Simulation summary

Calculations on boron nitride in P-6m2 with r2SCAN+rVV10 (remark: doubtful) yield a lattice constant c of 6.507 Å. Measurements on it find a = 2.504, c = 6.661 Å (α, hexagonal).
Calculations on graphite (C) in P63/mmc (+1% uniaxial strain along [1-100]) with r2SCAN+rVV10 yield a strain-induced change in total energy of 2.889 meV/atom and an applied uniaxial stress (σ > 0 for tension) of 10.55 GPa.
With HSE06, we obtain for Zn2HgSeTe2 in Cm (remark: without LO-TO splitting) a maximum zone-center phonon frequency (no LO-TO splitting) of 202 cm^-1.
Calculations on Cs2KCo3Se6 in C2/m (-1.2% biaxial strain parallel to (100)) with MACE-MPA-0 (machine-learned potential) yield an atomic volume of 22.9 Å³/atom.
With r2SCAN, we obtain for SnGe in R-3m (-1% biaxial strain in the (0001) plane) an out-of-plane strain ε⊥ for the (0001) orientation of 0.549 %.
Calculations on InAlGa2O6 in Cm with r2SCAN yield an E_form of -2.29 eV/atom.
With PBEsol, we obtain for CsInSe2 in C2/c an E_form of -0.90 eV/atom.
Calculations on CdInGa4 in I-4m2 with HISS (remark: doubtful: the cell and its end members may not have kept one structure) yield an enthalpy of mixing ΔH_mix from the Fd-3m end members InGa2 and CdGa2 of -1.324 meV/atom.
With HSE06, we obtain for LaAl2Si2 in P-3m1 an E_form of -0.47 eV/atom.
Calculations on In2GaAl3N6 in P3m1 with SOGGA yield an atomic volume of 12.1 Å³/atom.
With vdW-DF3-opt1, we obtain for SrSnP2O8 in P-3 an atomic volume of 12.6 Å³/atom. When SrSnP2O8 (C2/c) is measured, the volume is 13.23 Å³/atom (293 K, diffraction).
Calculations on MgHg2Zn2O5 in R3m with SevenNet-l3i5 (machine-learned potential) yield an elastic stiffness constant C44 of 19.94 GPa, a Poisson's ratio from the Hill-averaged bulk and shear moduli of 0.380, a longitudinal acoustic velocity (polycrystalline average) of 4.358 km s⁻¹, a transverse sound velocity vt of the polycrystalline aggregate of 1.916 km s⁻¹ and a Debye temperature from elastic constants of 263.2 K.
Calculations on LiScAlBiO6 in R3 with PBEsol yield a total (electronic + ionic) dielectric constant of 15.4.
Calculations on NaMoGa2F6 in Fm-3m with PBEsol yield a net spin moment of 0.30 μB/atom.
Calculations on SnGe2Se6 in C2/m (on the lattice of SnPt2Se6) with r2SCAN+rVV10 yield a wavenumber of the lowest-lying optical phonon at the Brillouin zone centre (negative if imaginary) of 59.79 cm^-1.
Calculations on TaPdCu4 in F-43m with r2SCAN yield a density of states N(E) averaged over approximately EF ± 0.2 eV of 0.557 states/eV per atom, a free-carrier plasma energy averaged over all directions of 4.023 eV and a ρ0λ averaged over transport directions of 10.89 10⁻¹⁶ Ω m².
Calculations on Ta3ZrTi2N6 in P4/mmm with PET-OMat-S (machine-learned potential) yield a polycrystalline shear modulus in the Voigt-Reuss-Hill approximation of 122.7 GPa, a VRH Young's modulus of 321.7 GPa, an elastic stiffness constant C11 of 444.3 GPa, an elastic stiffness constant C12 of 287.4 GPa, an elastic stiffness constant C13 of 144.7 GPa and an elastic stiffness constant C33 of 520.8 GPa.
With r2SCAN, we obtain for FeC2N2S2 in C2/m (-1.5% [100] uniaxial strain) (remark: not the ground state) a net spin moment of 0.57 μB/atom.
With optPBE-vdW, we obtain for Nb3Pd in Pm-3n an E_form of -0.15 eV/atom.
With r2SCAN+D3(BJ), we obtain for BaSr3O8 in Immm an electron effective mass of 0.61 mₑ.
Calculations on IrRh2Si2 in C2/m with vdW-DF3-opt2 yield a density of states N(E) averaged over approximately EF ± 0.4 eV of 0.252 states/eV per atom.
Calculations on Si4CGe3 in Amm2 with PET-OMAD-S (machine-learned potential) (remark: without LO-TO splitting) yield a maximum zone-center phonon frequency (no LO-TO splitting) of 651 cm^-1.
Calculations on TeSe3 in R-3c with r2SCAN yield an atomic volume of 25.1 Å³/atom.
With r2SCAN+D3(BJ), we obtain for In2S2BrI in Cm (remark: without LO-TO splitting) a maximum zone-center phonon frequency (no LO-TO splitting) of 316 cm^-1.